1. MnPtGe (P6_3/mmc): PBEsol bulk modulus B 152 GPa
2. PdAg (Pmmn): r²SCAN bulk modulus B 140 GPa
3. Al4GeSb2Se (I-42m): r²SCAN bulk modulus B 58 GPa
4. Ni3Ag (Pm-3m): PBEsol bulk modulus B 189 GPa
5. WMg6 (Fm-3m): optB88-vdW bulk modulus B 56 GPa
6. Sr2Mg2ZnHg3Si4 (Cm): r²SCAN bulk modulus B 57 GPa
7. InGa2AlSb4 (Ama2): SevenNet-l3i5+D3(BJ) (machine-learned potential) bulk modulus B 42 GPa
8. Hf3Cu (P4/mmm): SevenNet-0 (machine-learned potential) bulk modulus B 127 GPa
9. USbSe (P4/nmm): PBEsol bulk modulus B 82 GPa
10. Cd2GeSe4 (I-42m): PBEsol bulk modulus B 29 GPa
11. HfZr5O6 (P-62m): SevenNet-0 (machine-learned potential) bulk modulus B 196 GPa
12. RbNiO6I (P312): PBEsol+U bulk modulus B 59 GPa
13. Mg5ZnS4Te2 (P3m1): PBEsol bulk modulus B 50 GPa
14. Ti6Ga2Se (Fm-3m): SG4 bulk modulus B 114 GPa
15. Ti2V6SiGe3 (C2): MACE-MPA-0 (machine-learned potential) bulk modulus B 150 GPa
16. IrTi4Al5 (P4/mmm): PET-OMat-S (machine-learned potential) bulk modulus B 121 GPa
17. fluorite-type lanthanum dihydride: HSEsol bulk modulus B 69 GPa; vs observed: bulk modulus = 66.7 GPa (at room temperature, by high-pressure x-ray diffraction)
18. Sr3Bi2S6 (R-3m): MACE-MPA-0+D3(BJ) (machine-learned potential) bulk modulus B 37 GPa
19. FePtSe4 (P2_1/c): r²SCAN (remark: doubtful) bulk modulus B 122 GPa
20. AgBiTe (C2/c): r²SCAN bulk modulus B 24 GPa
21. Hf2ZrTiN4 (Pmmm): PBEsol bulk modulus B 279 GPa
22. Ga2Al2BAs5 (R3m): SevenNet-0 (machine-learned potential) bulk modulus B 66 GPa
23. NaZn2AlSe4 (P1): PET-OMAD-S (machine-learned potential) bulk modulus B 41 GPa
24. Sc2NO (R-3m): SevenNet-l3i5 (machine-learned potential) bulk modulus B 172 GPa